Calculated properties

Cu3Au-type VIr$_{3}$ by PBEsol → volume 13.7 Å³ per atom; vs experiment: volume = 13.85 Å³/atom (diffraction)
SrBaTi$_{2}$O$_{6}$ (P4/mmm), +1% isotropic strain within the (001) plane by PBE0 → calculated E$_{gap}$ 3.99 eV; vs experiment: Ba0.5Sr0.5TiO3 (alloy, Pm-3m): optical gap = 3.2 eV (film, spin-coated at 8000 rpm on Si(100), annealed 850 C, reflectance Tauc plot)
RbLiS (P4/nmm) by RPBE → heat of formation -1.25 eV atom⁻¹
InCl, sheet by PBE+SOC → calculated E$_{gap}$ 2.77 eV
GeSi$_{7}$ (P$\bar{4}$m2), -2% isotropic strain within the (001) plane by PBE → softest optical mode frequency at q = 0 (negative if unstable) 99.38 cm^-1
paraelectric LN (R$\bar{3}$c) by MACE-MPA-0 (machine-learned potential) → softest optical mode frequency at q = 0 (negative if unstable) -217.8 cm^-1
TiNbCu$_{4}$ (F$\bar{4}$3m), +2% isotropic strain within the (001) plane by PBE → density of states within about 0.2 eV of the Fermi energy 1.667 states/eV per atom
In$_{3}$Al$_{5}$P$_{8}$ (Cm) by GFN1-xTB (tight binding) → volume 23.2 Å³ per atom
YSc$_{2}$In$_{3}$N$_{6}$ (Cm), -1.2% isotropic strain within the (001) plane by PBE → lattice parameter along the a axis 16.82 Å, lattice parameter b 3.288 Å, c-axis lattice parameter 5.804 Å, crystallographic density D$_{x}$ 6.636 g/cc, average nearest-neighbor distance 2.282 Å, d$_{min}$(In–first shell) 2.279 Å
KNi$_{2}$Se$_{2}$ (I4/mmm), -2% isotropic strain within the (001) plane by PET-MAD-S 1.6 (machine-learned potential) → volume 19.8 Å³ per atom; vs experiment: unstrained KNi2Se2 (I4/mmm): volume = 20.49 Å³/atom (diffraction)
AlB2-type magnesium diboride by r2SCAN → volume 9.5 Å³ per atom; vs experiment: volume = 9.68 Å³/atom (diffraction)
Ba2TiSnO6 (P4/mmm), +3% biaxial strain in the (001) plane, other dimensions held by rigid-ion Morse (force field) → strain energy E$_{s}$ 24.20 meV per atom, average in-plane stress (σ$_{xx}$ + σ$_{yy}$)/2 (tensile > 0) 8.855 GPa
Mo6PtAl (Pm-3), +3% uniaxial strain along [110], other dimensions held by PBEsol → average nearest-neighbor distance 2.532 Å, d$_{min}$(Mo–first shell) 2.426 Å, longest Mo–neighbour distance in the first coordination sphere 3.110 Å
PZT 50/50 (P4mm), [001] axis strained uniaxially by -1% by PBE → calculated E$_{gap}$ 2.44 eV
TaP (P-6m2), on the lattice of MoP by PBEsol → density of states within about 0.2 eV of the Fermi energy 0.152 states/eV per atom, avg. Fermi velocity v$_{F}$ 4.727 10⁵ m/s
ZnNi$_{3}$O$_{4}$ (R$\bar{3}$m) by mBJ → directionally averaged hole effective mass (harmonic mean) 1.047 m_0, largest on-site spin moment 1.726 μB
cubic BaFeO$_{3}$ (Pm$\bar{3}$m), +0.5% isotropic strain within the (001) plane by r2SCAN → density of states within about 0.2 eV of the Fermi energy 0.142 states/eV per atom, spin polarization near E$_{F}$ 47.17 %, largest on-site spin moment 3.404 μB
HfTiO4 (Pmn21), +1.12% shear strain between [001] and [010] by LDA (remark: doubtful) → directionally averaged hole effective mass (harmonic mean) 3.930 m_0
Ga$_{6}$AlP$_{3}$As$_{4}$ (R3m), [11$\bar{2}$0] axis strained uniaxially by -1.5% by AM05 → directionally averaged hole effective mass (harmonic mean) 0.177 m_0
potassium tetrachloroferrate(III) (P2$_{1}$/c), ferromagnetic (010) sheets with alternating magnetization by PBEsol → largest on-site spin moment 3.721 μB, relative energy vs. the run started from ferromagnetic order -4.82 meV per Fe atom
NaInBr$_{4}$ (R$\bar{3}$m) by PBE → crystallographic density D$_{x}$ 4.152 g/cc, average nearest-neighbor distance 2.822 Å, lattice parameter along the a axis 5.420 Å, c-axis lattice parameter 21.57 Å, average Br-site bond length (first coordination sphere) 3.299 Å
Sr$_{2}$ScTaO$_{6}$ (P4/mmm) by PBEsol → volume 13.2 Å³ per atom
BaPbOS (R3m), [0001] axis strained uniaxially by +2% by HSE06@PBE → calculated E$_{gap}$ 2.78 eV
Li4Ni3O3F4 (I4/mmm) by PBE+U → largest on-site spin moment 1.750 μB
Al$_{3}$GaO$_{6}$ (R3) by PBEsol → heat of formation -2.80 eV atom⁻¹
Hg$_{2}$Sn$_{2}$S$_{3}$Te (Pmmm) by PBE → heat of formation -0.20 eV atom⁻¹
silicon-III, -2% isotropic strain within the (001) plane by SCC-DFTB (tight binding) (remark: without LO-TO splitting) → highest phonon wavenumber at q = 0 (without LO–TO splitting) 482 cm^-1; vs experiment: unstrained Si (diamond, Fd-3m): highest zone-centre phonon = 520.2 cm⁻¹ (single crystal, 298 K, Raman scattering)
titanium diselenide, 2D slab by r2SCAN (remark: doubtful) → density of states within about 0.2 eV of the Fermi energy 0.178 states/eV per atom
Ti$_{5}$W$_{3}$ (Im$\bar{3}$m) by PBE → volume 16.2 Å³ per atom
HfZrNbN$_{3}$ (Imm2) by LDA (remark: doubtful: it includes the strain energy of another functional's geometry) → heat of formation -1.91 eV atom⁻¹
SrPbHf2O6 (P4/mmm) by PBEsol → calculated E$_{g}$ (direct) 3.181 eV
Eu$_{2}$Fe$_{4}$P$_{3}$As (Amm2) by PBE+U → volume 16.5 Å³ per atom